Simulation summary

When 2H-gallium(III) antimonide is calculated with DFT (PBE), the lowest ω_opt(Γ) (< 0 if imaginary) is 39.72 cm^-1.
When Ni2MnCrAs2 in P-62m, #189 (biaxially strained by +1% in the (0001) plane) is calculated with DFT (PBEsol), the density of electronic states g(E) within roughly 0.4 eV on either side of the Fermi level is 0.639 states/eV per atom, the spin polarization ratio near the Fermi energy is -10.78 %, the maximum local spin moment is 2.968 μ_B, the strain energy Es is 1.646 meV per atom and the ⟨σ∥⟩ (tension positive) is 2.147 GPa.
We ran MACE-MPA-0 (machine-learned potential) on VMg14Na in P-6m2, #187 and found that its formation enthalpy is 0.11 eV/atom.
We ran DFT (PBE) on PdPt3GeSi3 in Pm, #6 (biaxially strained by -1.5% in the (010) plane) and found that its longest Ge bond length in the first coordination shell is 2.940 Å and its perpendicular strain ε⊥ along the (010) normal is 1.812 %.
In experiments on unstrained Zn2YbSb2 (trigonal CaAl2Si2 type, P-3m1), the Debye temperature is 204 K (calorimetric, specific heat). We ran PET-OMat-S (machine-learned potential) on Zn2YbSb2 in P-3m1, #164 (lattice parameters set to YbMg2Sb2 values) (remark: doubtful: it relaxed to a cell whose proportions differ from the given one's by over 8%) and found that its elastic stiffness coefficient c44 is 26.64 GPa, its VRH Poisson's ratio is 0.352, its longitudinal sound speed in the polycrystalline material is 2.815 km s⁻¹, its polycrystalline transverse sound velocity is 1.345 km s⁻¹ and its Debye temperature (elastic) is 150.2 K.
When PbZnLu6C2 in P4/mmm, #123 is calculated with PET-MAD-S 1.6 (machine-learned potential), the volume per atom is 20.9 Å3/atom.
In experiments on CrSi2 (P6222), the formation enthalpy is -100.5 kJ/mol (hexagonal, 298 K). We ran DFT (PBEsol) on C40 chromium disilicide and found that its formation enthalpy is -0.47 eV/atom.
When calcite-type scandium orthoborate ([0001]–[1-100] shear strain: +1.2%) is calculated with HSEsol, the computed lowest direct band-gap energy E_dir is 6.314 eV.
We ran r2SCAN meta-GGA on Hf2Pb3O7 in I4/mmm, #139 (pressure: 1.5 GPa) and found that its lattice constant a is 4.099 Å, its unit cell dimension c is 20.95 Å, its mass density is 10.29 g/cm³, its mean nearest-neighbor separation is 2.177 Å and its first-shell ⟨d⟩ at the Pb site is 2.810 Å.
When FeSr2H6 in Fm-3m, #225 is calculated with DFT (PBE), the mass density is 3.808 g/cm³, the mean nearest-neighbor separation is 1.850 Å, the lattice constant a is 7.450 Å and the ⟨d⟩ from the Sr site to its 12 NNs is 2.645 Å.
We ran r2SCAN+rVV10 on GeBi3SbTe7 in P3m1, #156 (remark: doubtful: it includes the strain energy of another functional's geometry) and found that its formation enthalpy is -0.20 eV/atom.
When MoNb3S7Se in P3m1, #156 ((0001)-plane biaxial strain: +1.5%, cell clamped out of plane) is calculated with PBE+D3(BJ), the mean nearest-neighbor separation is 2.470 Å, the minimum first-shell distance around Se is 2.553 Å and the longest Se bond length in the first coordination shell is 2.553 Å.
When WSiAs in P4/nmm, #129 is calculated with DFT (PBE), the mass density is 10.12 g/cm³, the mean nearest-neighbor separation is 2.579 Å, the lattice constant a is 3.490 Å, the unit cell dimension c is 7.724 Å and the ⟨d⟩ from the W site to its 9 NNs is 2.659 Å.
We ran PET-OMat-S (machine-learned potential) on TiHfCo2Si2 in P21/m (remark: without LO-TO splitting) and found that its maximum zone-center phonon frequency (no LO-TO splitting) is 418 cm^-1.
When CoTiPr2O6 in Fm-3m, #225 is calculated with SevenNet-l3i5 (machine-learned potential), the G_VRH is 38.46 GPa, the isotropic Young's modulus in the Voigt–Reuss–Hill (VRH) scheme is 105.5 GPa, the elastic stiffness coefficient c11 is 178.7 GPa, the elastic stiffness coefficient c12 is 116.9 GPa, the elastic stiffness coefficient c44 is 44.55 GPa and the VRH Poisson's ratio is 0.372.
We ran GW (G0W0@PBE) on BaSrHfPbO6 in F-43m and found that its computed lowest direct band-gap energy E_dir is 3.512 eV.
When a two-dimensional structure of bismuth tellurium chloride (uniaxially strained by +1.6% along a shortest lattice vector) is calculated with SCAN (remark: doubtful), the electron affinity is 4.18 eV.
When cubic SrTiO3 in Pm-3m (+1.2% uniaxial strain along [110]) is calculated with r2SCAN meta-GGA, the direction-averaged hole mass mh (harmonic mean) is 1.150 mₑ.
We ran DFT-LDA on aluminum monophosphide in R-3m, #166 and found that its conduction-band effective mass is 0.21 mₑ.
We ran LAK on hcp Ir in P63/mmc (+2% biaxial strain in the (0001) plane, other dimensions held) (remark: doubtful) and found that its Fermi-surface average of vF is 4.797 10⁵ m/s.
Measurements on AgAlO2 (3-layer polytype, R-3m) find a highest zone-centre phonon of 711 cm⁻¹ (powder, Raman). When AgAlO2 in P63/mmc is calculated with DFT (PBEsol) (remark: without LO-TO splitting), the maximum zone-center phonon frequency (no LO-TO splitting) is 782 cm^-1.
We ran DFT (PBEsol) on SrSi6N8 in Imm2, #44 ([001]–[100] shear strain: +3%) and found that its direction-averaged hole mass mh (harmonic mean) is 1.446 mₑ, its strain energy Es is 3.873 meV per atom and its tangential stress is 3.512 GPa.
In the lab, unstrained MgO (face-centered cubic, Fm-3m) shows a = 4.21 Å (single crystal). In the lab, unstrained MgO (magnesia, Fm-3m) shows a density of 3.58 g/cm³. We ran DFT (PBEsol) on MgO in Fm-3m (+3% uniaxial strain along [111]) and found that its lattice constant a is 4.241 Å, its mass density is 3.511 g/cm³, its mean nearest-neighbor separation is 2.121 Å, its minimum first-shell distance around Mg is 2.121 Å, its longest Mg bond length in the first coordination shell is 2.121 Å and its mean transverse normal strain is -0.389 %.
When MoAs2 in C2/m (started as C2) is calculated with DFT (PBEsol), the density of electronic states g(E) within roughly 0.2 eV on either side of the Fermi level is 0.349 states/eV per atom and the relative energy E_rel (reference: C2/m structure) is 0.00 meV per atom.
We ran DFT (PBEsol) on Al3InN4 in P3m1, #156 ((0001)-plane biaxial strain: +2%, cell clamped out of plane) and found that its conduction-band effective mass is 0.25 mₑ.
When NiPdGe2 in P21/m, #11 (biaxially strained by +3% in the (001) plane) is calculated with DFT (PBEsol), the density of electronic states g(E) within roughly 0.2 eV on either side of the Fermi level is 0.290 states/eV per atom.
When WTaGe2Si2 in C2, #5 is calculated with rSCAN, the density of electronic states g(E) within roughly 0.2 eV on either side of the Fermi level is 0.356 states/eV per atom.
When InGaAl2O6 in Cm is calculated with HSE06@PBE, the computed band gap Eg is 4.39 eV.
When K5Cl4I in R-3m (at 1 GPa) is calculated with DFT (PBEsol), the static dielectric constant κ is 4.9.
We ran rev-vdW-DF2 on GaBS2 in P-6m2, #187 (biaxially strained by +1.2% in the (0001) plane) and found that its strain energy Es is 3.049 meV per atom and its ⟨σ∥⟩ (tension positive) is 2.409 GPa.
When LuAgK2Cl6 in Fm-3m, #225 is calculated with PET-OMAD-S (machine-learned potential), the volume per atom is 27.6 Å3/atom.
When YScIn2N4 in R-3m (-4.5% uniaxial strain along [11-20], other dimensions held) is calculated with DFT (PBEsol), the lowest ω_opt(Γ) (< 0 if imaginary) is 87.49 cm^-1, the ⟨ε∞⟩ is 8.793 and the polarization-averaged long-wavelength refractive index is 2.965.